In the lab, MgSe (Fm-3m) shows a bulk modulus of 62.8 GPa (powder, energy-dispersive X-ray diffraction under pressure).
Task: estimate the PBEsol result for zinc-blende MgSe (F-43m).
Answer: bulk modulus 48 GPa

Q: What does LDA give for Pd₈Pb₃Si (P-6m2) (at p = 4 GPa)?
A: The density of states within about 0.4 eV of the Fermi level is 0.464 states/eV per atom.

Task: estimate the PBEsol result for SrZrNi₁₀ (P6/mmm).
Answer: net magnetic moment 0.25 μB/atom

Task: estimate the PBE result for ordered Zr₀.₂₅Ti₀.₇₅O₂ (C222) (+2.4% shear deformation between [100] and [010]).
Answer: shortest distance from Zr to its first shell of neighbours 2.059 Å and longest distance from Zr to its first shell of neighbours 2.127 Å

In experiments on Nb0.25Ta0.75 (alloy, Im-3m), the Debye temperature is 260 K.
Q: What does SevenNet-l3i5 (machine-learned potential) give for ordered Nb₀.₂₅Ta₀.₇₅ (Cmmm)?
A: The shear modulus (Hill average) is 16.68 GPa, the Young's modulus (Hill average) is 48.61 GPa, the Poisson's ratio (Hill average) is 0.457, the longitudinal speed of sound in a polycrystal is 3.840 km/s, the transverse speed of sound in a polycrystal is 1.077 km/s and the elastic Debye temperature is 138.6 K.

Task: estimate the PET-OMat-S (machine-learned potential) result for A15 Nb₃Pt (Pm-3n) (+2% biaxial (001) strain at constant perpendicular cell length).
Answer: energy relative to the unstrained cell 19.89 meV/atom and mean in-plane stress, positive in tension 8.736 GPa

Experimentally, unstrained CuI (zincblende, F-43m) has a band gap of 3.1 eV.
Task: estimate the GFN1-xTB (tight binding) result for marshite (CuI) (-2.25% (111) biaxial strain).
Answer: computed band gap 2.66 eV

Q: What does PBE give for TiV₂NbO₈ (C2/m) (-0.5% (010) biaxial strain)?
A: The lattice constant a is 9.295 Å, the lattice constant b is 5.938 Å, the lattice constant c is 4.649 Å, the density is 4.797 g/cm³, the mean distance to the nearest neighbour is 1.962 Å and the shortest distance from V to its first shell of neighbours is 1.955 Å.

Measurements on IrSn2 (Fm-3m) find a volume of 21.22 Å³/atom (diffraction).
Task: estimate the SevenNet-l3i5 (machine-learned potential) result for IrSn₂ (Fm-3m).
Answer: volume 22.2 Å³/atom

As measured, NiSi (Pnma) has a formation enthalpy of -85.772 kJ/mol, or -0.44448 eV/atom.
Task: estimate the PBEsol result for orthorhombic NiSi (Pnma) (remark: doubtful: it includes the strain energy of another functional's geometry).
Answer: formation energy -0.58 eV/atom

Q: What does PBEsol give for Y3SiF5 (P-62m)?
A: The formation energy is -3.01 eV/atom.

Q: What does PBEsol give for Ca₃GeS (Pnma)?
A: The formation energy is -1.19 eV/atom.